Simulation summary

* α-PbSnF4 [P4/nmm]: DFT-HSE06 calculated E_g (direct) 4.415 eV [measured: PbSnF4 (fluorite, Fm-3m): band gap 3.5 eV (quenched to room temperature)]
* tetragonal CePd₂Ga₂ intermetallic [P4/nmm]: DFT-r2SCAN total magnetic moment per atom 0.18 μB per atom
* WMoSe4 [P-6m2]: DFT (LDA) calculated E_g (direct) 1.387 eV [measured: WMoSe4 (alloy, P63/mmc): smallest direct gap 1.6 eV (80 K, reflectance)]
* ZrMoN2 [R-3m], at 10 GPa: DFT-r2SCAN average volume per atom 10.7 A^3/atom
* Mo4SSe3Te4 [Pm], -0.8% uniaxial strain along [010]: rev-vdW-DF2 energy relative to the unstrained structure 0.665 meV atom⁻¹, uniaxial stress (tension positive) -1.156 GPa
* wurtzite cadmium(II) selenide [P6₃mc]: PET-MAD-S 1.6+D3(BJ) (machine-learned potential) average volume per atom 28.3 A^3/atom [measured: volume 28.05 Å³/atom (diffraction)]
* trigonal ordered Sn₀.₀₆₂₅Ge₀.₅₆₂₅Si₀.₃₇₅ [P3m1], +2.4% biaxial strain parallel to (0001): DFT-PBE average volume per atom 24.1 A^3/atom
* Zr3GeO8 [I-42m], -0.8% biaxial strain in the (001) plane: DFT-PBE unit-cell parameter a 5.001 Å, lattice constant c 10.63 Å, density 5.921 g/cm³, mean nearest-neighbour (NN) spacing 1.952 Å, min. Zr–1NN distance 2.044 Å, d_max from Zr to its first coordination shell 2.222 Å [measured: unstrained Zr3GeO8 (I-42m): a = 5.005, c = 10.55 Å (neutron diffraction)]
* W3MoSe8 [P-6m2], -1% biaxial strain in the (0001) plane: GFN1-xTB (tight binding) CBM effective mass 0.80 m0
* hexagonal platinum monoboride (PtB) [P6₃/mmc]: WC D(E) averaged from about 0.2 eV below to about 0.2 eV above E_F 0.471 states/eV per atom, avg. Fermi velocity v_F 5.551 10⁵ m/s
* orthorhombic ordered SrHf₀.₅Ti₀.₅O₃ [Amm2], +0.75% biaxial strain parallel to (001): MACE-MPA-0 (machine-learned potential) energy relative to the unstrained structure 1.426 meV atom⁻¹, avg. in-plane stress (+ = tension) 2.243 GPa
* monoclinic zirconium vanadium silicide (ZrVSi₄) [P2/c]: SevenNet-0 (machine-learned potential) compression modulus 152 GPa
* orthorhombic indium orthoniobate (InNbO₄) [Cmmm]: DFT-PBE average volume per atom 12.9 A^3/atom [measured: InNbO4 (P2/c): volume 11.96 Å³/atom (diffraction)]
* monoclinic tungsten hafnium silicide (W₃Hf₂Si₁₀) [C2/m]: PET-OMat-S (machine-learned potential) average volume per atom 14.6 A^3/atom
* galena (lead monosulfide) [Fm-3m], +1.5% biaxial strain parallel to (001): PET-OMat-S (machine-learned potential) (remark: without LO-TO splitting) highest Γ-point phonon frequency 44 1/cm [measured: unstrained PbS (Fm-3m): highest zone-centre phonon 65 cm⁻¹ (at 300 K)]
* cubic niobium monoarsenide (NbAs) [Fm-3m]: r²SCAN+rVV10 D(E) averaged from about 0.2 eV below to about 0.2 eV above E_F 0.849 states/eV per atom, avg. Fermi velocity v_F 5.779 10⁵ m/s